Computed values

Calculations on the (101) facet of uklonskovite (NaMg(SO$_4$)F·2H$_2$O) with r²SCAN yield an IP of 6.41 eV. Calculations on RbLiO (#62) with optB86b-vdW yield a ΔE$_f$ of -1.53 eV per atom. Calculations on cryolite (sodium hexafluoroaluminate) with HSE yield a calculated electronic band gap of 9.36 eV. Calculations on Y$_4$NiMnCr$_2$O$_{12}$ (#2) with r²SCAN yield a largest atom-resolved magnetic moment of 2.60 μ_B, a magnetization of 0.27 T and an E(lowest non-FM order) − E(FM) of -16 meV per magnetic atom. With r²SCAN, we obtain for La$_2$CuInSe$_5$ (#62) a total magnetic moment per atom of 0.00 Bohr magnetons per atom. With r2SCANh, we obtain for ordered CdSn$_{0.5}$Si$_{0.5}$P$_2$ (#82) a high-frequency dielectric constant of 9.38, a minimum optical phonon frequency at q = 0 of 66 1/cm and a frequency of the highest optical mode at the Γ point (LO–TO splitting included) of 482 1/cm. Calculations on BaZnCl$_4$ (#52) with r2SCANh, of the electrons alone, at long wavelengths yield an optical birefringence of 0.045 and a refr. index of 1.667. With Boltzmann equation in r2SCAN, we obtain for orthorhombic distrontium silicide a fractional contribution of intermode tunnelling to κ$_{ph}$ at room temperature from the phonon Boltzmann equation in r2SCAN of 8.79 %, a lattice thermal conductivity anisotropy κ$_{max}$/κ$_{min}$ at room temperature (r2SCAN) of 1.19, a r2SCAN phonon thermal conductivity κ$_{ph}$ in the direction of poorest heat conduction at room temperature of 1.39 W m⁻¹ K⁻¹, a mean phonon Γ/ω (r2SCAN, 300 K) of 2.2 % and a BTE-calculated mean phonon thermal conductivity κ$_{ph}$ at room temperature using the r²SCAN functional of 1.52 W m⁻¹ K⁻¹. Calculations on Bi2Se2S (Pnma) with HSE06, with r2SCAN's spin-orbit correction yield a calculated photodiode band gap of 1.03 eV. With r2SCAN with the coupling to phonons, we obtain for LaNi$_2$Al$_3$ (#63) an electronic heat capacity coefficient calculated with r2SCAN, after any correction for spin-orbit interaction of 7.47 mJ/(mol K²). With r²SCAN, we obtain for Si2BP (P2221) a rigidity modulus of 100 GPa and a Young's modulus E of 234 GPa. Calculations on the (100) facet of NbCl$_4$ (niobium tetrachloride) (#12) with r2SCAN+rVV10 yield a specific surface energy of 0.13 J/m². With r2SCAN+DMFT at 600 K with a fixed double counting, paramagnetic, with an assumed rate for phonons, we obtain for HfFe6Ge6-type GdMn$_6$Ge$_6$ a DMFT resistivity at 600 K of 174 micro-ohm cm and a Seebeck coefficient S at T = 600 K from dynamical mean-field theory of -3.3 μV/K. Calculations on MgSb$_2$O$_6$ (magnesium antimonate) (#162) with HSE yield a calculated electronic band gap of 4.36 eV. In experiments on MgSb2O6 (P42/mnm), the optical gap is 4.05 eV (the middle of three measurements from 3.86 to 4.3 eV, at an unstated temperature). Calculations on Na$_2$ZnS$_2$ (#72) with r²SCAN yield a rigidity modulus of 16 GPa and a Young's modulus E of 41 GPa. With r²SCAN, we obtain for Ca$_2$Rh$_3$Si (#166) a ΔE$_f$ of -0.74 eV per atom. Calculations on Cd$_4$OF$_6$ (#137) with HSE yield a calculated electronic band gap of 3.70 eV. With Boltzmann equation in r2SCAN+rVV10, we obtain for AgCuHgSiS$_4$ (#82) (temperature: 300) a BTE-calculated mean phonon thermal conductivity κ$_{ph}$ at room temperature using the r²SCAN functional of 0.52 W m⁻¹ K⁻¹, a lowest directional κ$_L$ at room temperature (r2SCAN+vdW) of 0.42 W m⁻¹ K⁻¹, a maximum-to-minimum directional phonon thermal conductivity ratio at room temperature from vdW-corrected r²SCAN of 1.36, a r2SCAN+vdW average phonon linewidth-to-frequency ratio at room temperature of 5.6 % and a fractional contribution of intermode tunnelling to κ$_{ph}$ at room temperature from the phonon Boltzmann equation in r2SCAN of 26.61 %. With HSE, we obtain for La3YSc4O12 (Pm) a calculated minimum vertical gap between the valence and conduction bands of 5.96 eV, a calculated band gap including spin-orbit coupling of 5.93 eV, a crystallographic density D$_x$ of 5.60 g/cm3 and an E$_{compound}$ − E$_{competing}$ phases of 16 meV per atom. With r²SCAN, we obtain for Lu$_2$GeI$_2$ (#166) a calculated electronic band gap of 0.42 eV. Calculations on WSeCl3 (C2/m) with r2SCAN+rVV10 yield a thermal-conductivity-weighted median phonon mean free path at room temperature from r2SCAN BTE calculations of 30.8 nm and a four-phonon scattering fraction for heat-carrying modes at room temperature from the Boltzmann transport equation with r2SCAN of 11.6 %. With the Boltzmann equation for a metal (on r2SCAN's electron-phonon coupling, with PBEsol's spin-orbit correction), we obtain for TaPd (P4/nmm) an electronic mean free path ℓ at room temperature from r²SCAN, with any spin–orbit coupling correction included of 8.9 nm, an intrinsic (phonon-limited) resistivity ρ$_e$-ph at room temperature (r²SCAN plus SOC correction, if any) of 14.82 micro-ohm cm, a 300 K resistivity of 8-nm-wide square nanowires from r2SCAN, corrected for spin-orbit interaction where applicable of 24.2 micro-ohm cm, an electron Drude lifetime τ$_D$ at room temperature from r2SCAN, with spin–orbit correction if any of 14.1 fs, a maximum-to-minimum directional resistivity ratio from r2SCAN with any spin-orbit coupling correction of 2.25 and a lowest principal value of ρ$_e$-ph at room temperature from r2SCAN with any correction for spin-orbit interaction of 12.08 micro-ohm cm. With r²SCAN, we obtain for a CaCuGa$_4$(150) slab (#63) a specific surface energy of 0.88 J/m². Calculations on Hf2WSi2 (P4/mbm) with Eliashberg theory (on r2SCAN's linear response, with PBEsol's spin-orbit correction) yield an electronic heat capacity coefficient calculated with r2SCAN, after any correction for spin-orbit interaction of 2.85 mJ/(mol K²), a T$_c$ (anisotropic Eliashberg, r2SCAN, any SOC correction included) of 0.0 K, an electron-phonon mass enhancement parameter λ of 0.20, an isotropic Eliashberg T$_c$ of 0.0 K, a λ⟨ω²⟩ (r2SCAN, with any SOC correction) of 100 meV² and an α²F-weighted log-average phonon energy from r2SCAN, including any correction for SOC of 16.1 meV. Calculations on a Ho$_5$Tl$_2$Sb$_2$(100) slab (#64) with r²SCAN yield a specific surface energy of 0.75 J/m². Calculations on τ-boride Zr$_2$Co$_{21}$B$_6$ with r²SCAN yield a hyperbolic window width ΔE of 0.00 eV, a minimum plasma energy over polarizations of 2.76 eV, a ratio of the two largest principal plasma energies (smaller/larger) of 1 and a difference in %R between polarizations (λ = 555 nm) of 0 points. Calculations on a NiAsO$_3$($\bar{1}$21) slab (#1) with r²SCAN yield a specific surface energy of 0.83 J/m². With r²SCAN, we obtain for Zr$_3$Si$_2$ (#127) a bulk modulus K of 137 GPa. With r²SCAN, we obtain for CoGa$_2$Al$_6$ (#189) a total magnetic moment per atom of 0.00 Bohr magnetons per atom. Calculations on Be2SnGeP4 (I-4) with HSE yield a total magnetic moment per atom of 0.00 Bohr magnetons per atom. Calculations on an ordered CdSe$_{0.5}$S$_{0.5}$(102) slab (#122) with r2SCAN+rVV10 yield a specific surface energy of 0.53 J/m². With HSE06 with independent particles, at long wavelengths, we obtain for zinc blende gallium nitride (#216) (wavelength: 193) a static refractive index (HSE06, independent-particle approximation) of 2.18 and a static birefringence Δn (HSE06, IPA) of 0.000. In the lab, it shows a refractive index of 2.3 (sphalerite, 298 K, average between LO phonon and gap (n infinity)).